{"formula": "FePd8", "sg": "I4/mmm", "case": "(301) surface", "xc": "RPBE", "adsorption energy of C by RPBE [eV]": 2.51}
{"formula": "O3 Tl2 V1", "sg": "Cmc2_1", "xc": "r2SCAN+U", "volume [Å³ per atom]": 19}
{"formula": "MnP-type IrSi", "case": "nitrogen in an interstitial position", "xc": "r²SCAN", "binding energy of one added N atom [eV]": -1.61, "volume that one added N atom takes up [Å³]": 10.6, "change of the cell's net moment with one N atom added [μB]": 0.00}
{"formula": "Hf1 Nb8 O48 Pb16 Ti3 Zn4", "sg": "Cm", "case": "(010) slab", "xc": "r²SCAN", "surface energy [J/m²]": 0.8}
{"formula": "As2 Te4 Zr5", "sg": "C2/m", "xc": "r2SCAN+rVV10", "shear modulus [GPa]": 43, "Young's modulus [GPa]": 108}
{"formula": "Ca6 O1 Sn2", "sg": "Fm-3m", "case": "gallium in an interstitial position", "xc": "the study of a defect (r2SCAN, against HSE06's band edges)", "defect's formation energy in mid-gap, under the growth that favours it [eV]": 3.26, "interstitial's formation energy in mid-gap, from its element [eV]": 1.97}
{"formula": "Sr2NiTeO6", "sg": "P-1", "expt.": "Sr2NiTeO6 (C2/m): volume = 12.33 Å³/atom (diffraction)", "xc": "r²SCAN", "volume [Å³ per atom]": 12}
{"formula": "Co4 Fe5", "sg": "I4/mmm", "xc": "r²SCAN", "density [g/cm³]": 8.34, "energy above competing phases [meV/atom]": 53, "cohesive energy [eV/atom]": 4.84, "states at Fermi level [per eV per atom]": 0.43}
{"formula": "Ba8 Cu8 O19", "sg": "P1", "xc": "r²SCAN", "shear modulus [GPa]": 44, "Young's modulus [GPa]": 115}
{"formula": "Fe2TiSi", "sg": "Fm-3m", "case": "(311) surface, no spin", "xc": "r²SCAN", "surface energy [J/m²]": 3.7}
{"formula": "Bi5 O12 Ru2", "sg": "C2/m", "case": "neutral oxygen vacancy, O-rich chemical potentials", "xc": "r²SCAN", "formation energy [eV]": 2.0}
{"formula": "wurtzite BP", "xc": "HSE06 with spin-orbit coupling where it matters, at 300 K", "density-of-states mass of the holes in HSE06 [mₑ]": 0.50}
{"formula": "Zn(NH3)CO3", "sg": "Pna2_1", "xc": "r2SCAN+rVV10", "density [g/cm³]": 2.59, "energy above competing phases [meV/atom]": 3, "cohesive energy [eV/atom]": 4.38}
{"formula": "Ag2 Pt1 Y3", "sg": "P-3m1", "case": "(10-12) slab", "xc": "r²SCAN", "surface energy [J/m²]": 1.1}
{"formula": "Ag3Hg2In3Te8", "sg": "P-4", "case": "start: r²SCAN", "xc": "GW (G₀W₀@r2SCAN)", "computed band gap [eV]": 0.5}
{"formula": "BaV2O6", "sg": "Pnma", "xc": "r²SCAN", "volume [Å³ per atom]": 14}